According to DFT-HSE06, palladium antimonide (Pd<sub>3</sub>Sb) in Pm-3m has a volume of 16.2 Å³/atom.

At the DFT-HSE06 level, MgCa<sub>2</sub>GeN in P4/mmm shows a volume of 19.8 Å³/atom.

According to r²SCAN+D3(BJ), C<sub>10</sub>H<sub>6</sub>Se<sub>2</sub> in P-1 (remark: doubtful: the cell isn't fully relaxed) has a volume of 11.6 Å³/atom. In experiments on it, the volume is 12.25 Å³/atom (298 K, diffraction).

At the PET-OMat-S (machine-learned potential) level, the Ti-Ni compound Ti<sub>5</sub>Ni<sub>3</sub> in Im-3m shows a volume of 14.2 Å³/atom.

At the DFT-r2SCAN level, lanthanum platinum germanide (LaPtGe<sub>2</sub>) in Cmcm shows a volume of 21.2 Å³/atom.

According to DFT-r2SCAN, the Ir-Pd-Ni compound Ir<sub>3</sub>PdNi<sub>4</sub> in Pmm2 has a volume of 12.6 Å³/atom.

According to HSE06+D3(BJ), C<sub>6</sub>H<sub>10</sub>N<sub>2</sub>O<sub>4</sub> in Ibam has a volume of 8.0 Å³/atom. Experimentally, it has a volume of 8.17 Å³/atom (293 K, diffraction).

At the DFT-r2SCAN level, VBa<sub>2</sub>O<sub>3</sub>H in Immm shows a volume of 14.9 Å³/atom.

According to DFT-r2SCAN, CdCsAs<sub>3</sub>O<sub>6</sub> in R3 has a volume of 20.1 Å³/atom.

At the MACE-MPA-0 (machine-learned potential) level, hafnium titanium molybdenum oxide (HfTiMo<sub>2</sub>O<sub>10</sub>) in P-1 shows a volume of 16.1 Å³/atom.

At the DFT-r2SCAN level, cesium rubidium palladium carbide (CsRbPdC<sub>2</sub>) in P3m1 shows a volume of 28.1 Å³/atom.

At the r²SCAN+D3(BJ) level, PbCuSeF in P4/nmm shows a volume of 18.1 Å³/atom.

At the PBEsol+D3 level, indium bismuth arsenide (In<sub>2</sub>BiAs) in P-4m2 shows a volume of 31.9 Å³/atom.

At the DFT-r2SCAN level, Nb<sub>2</sub>CN in P-3m1 (biaxially strained by -0.75% in the (10-10) plane) shows a volume of 10.8 Å³/atom.

At the DFT-PBEsol level, the Y-Ni compound Y<sub>3</sub>Ni in Cmcm shows a volume of 25.2 Å³/atom.

According to MACE-MPA-0 (machine-learned potential), Co4Pt5Cu in P4/mmm has a volume of 13.6 Å³/atom.

At the HISS level, vanadium tin antimonide (V<sub>6</sub>SnSb) in Pm-3 shows a volume of 14.5 Å³/atom.

According to GFN1-xTB (tight binding), Ga<sub>3</sub>BP<sub>4</sub> in I-42m has a volume of 19.6 Å³/atom.

At the DFT-HSE06 level, BaFePtP2 in F222 (-1.5% uniaxial strain along [110]) shows a volume of 20.3 Å³/atom.

At the DFT-PBEsol level, the V-Ru-Mn compound VRuMn<sub>2</sub> in P4/mmm (remark: not the ground state) shows a volume of 12.1 Å³/atom.

At the DFT-r2SCAN level, calcium zinc oxide (CaZn<sub>2</sub>O<sub>3</sub>) in I-4m2 shows a volume of 13.5 Å³/atom.

At the DFT-PBEsol level, Zr3Pt2NiGe3 in P3m1 (+1% biaxial strain in the (11-20) plane) shows a volume of 18.5 Å³/atom.

According to SevenNet-0 (machine-learned potential), TaCo4Ti5 in P4/mmm (remark: doubtful: it relaxed to a cell whose proportions differ from the given one's by over 8%) has a volume of 14.1 Å³/atom.

According to rVV10, W<sub>3</sub>NbSe<sub>5</sub>Te<sub>3</sub> in P3m1 (uniaxially strained by -1.5% along [0001]) has a volume of 23.3 Å³/atom.